Calculated properties

Compound & Symmetry & System & Functional & Remark & Result & experiment \\
\hline
bismuth tetrathiophosphate (BiPS$_4$) & Ibca & - & vdW-DF-cx & - & computed energy gap 1.4 eV & - \\
orpiment (As2S3) & P21/c & - & r2SCAN0 & - & cell length a 4.543 Å; unit-cell parameter b 10.191 Å; lattice parameter c 12.092 Å; ∠(a, c) 111.65 deg & a = 4.22, b = 9.57, c = 11.46 Å (monoclinic layered orpiment, powder XRD, on the paper's own axes) \\
Ga2 S5 Sn2 & Pna2$_1$ & - & r2SCAN+D4 & - & volume per atom 24 A^3/atom & volume 23.33 Å³/atom (diffraction) \\
hexagonal LaBr3 & P63/m & - & vdW-DF2 & - & E$_{form}$ -2.1 eV atom⁻¹ & formation enthalpy -208 kcal/mol (298 K) \\
AlB2-type vanadium diboride & - & - & SCAN & - & cell length a 2.977 Å; lattice parameter c 3.015 Å & a = 2.998, c = 3.057 Å (AlB2 type) \\
lanthanum oxide bromide (LaOBr) & P4/nmm & - & optB86b-vdW & - & computed lowest direct bandgap 3.63 eV & band gap 5.35 eV (powder, diffuse reflectance) \\
zinc-blende aluminium antimonide & - & - & vdW-DF2 & - & computed lowest direct bandgap 0.68 eV & smallest direct gap 2.22 eV (300 K, optical) \\
C15 ZrCr$_2$ & Fd$\bar{3}$m & - & DFT (LDA) & - & polycrystalline shear modulus G 52.7 GPa; aggregate Young's modulus 146 GPa; ν (polycrystalline) 0.382; elastic stiffness coefficient c$_{11}$ 272 GPa; elastic stiffness coefficient c$_{12}$ 172 GPa; elastic stiffness coefficient c$_{13}$ 172 GPa & - \\
inverse spinel diiron nickel tetraoxide & Imma & r2SCAN+U relaxed structure & PBE0 & - & computed energy gap 3.4 eV & - \\
perovskite potassium trifluorocobaltate(II) & Pm$\bar{3}$m & - & r2SCAN+rVV10 & the highest polar mode's & zone-centre transverse optical phonon frequency 456 cm-1 & - \\
paraguanajuatite (dibismuth triselenide) & - & - & revPBE+D3 & - & E$_{form}$ -0.4 eV atom⁻¹ & formation enthalpy -33.9 kcal/mol (298 K, free-energy function of solid estimated, Knudsen effusion) \\
B11 Li6 O22 Rb5 & C2 & - & r2SCANh & - & computed energy gap 5.8 eV & - \\
B1 Fe1 O4 Pb1 & Pnma & - & BLYP & - & volume per atom 14 A^3/atom & volume 12.39 Å³/atom (293 K, diffraction) \\
perite PbBiO$_2$Cl & - & - & DFT-r2SCAN & - & E$_{form}$ -1.4 eV atom⁻¹ & - \\
magnesium dibromide (MgBr$_2$) & P$\bar{3}$m1 & - & vdW-DF3-opt2 & - & E$_{form}$ -1.5 eV atom⁻¹ & formation enthalpy -524.3 kJ/mol (hexagonal, 298 K) \\
rock-salt zirconium(III) nitride & Fm$\bar{3}$m & - & DFT-r2SCAN & - & cohesive energy E$_{coh}$ 7.18 eV atom⁻¹ & cohesive energy 7.52 eV per atom (NaCl type) \\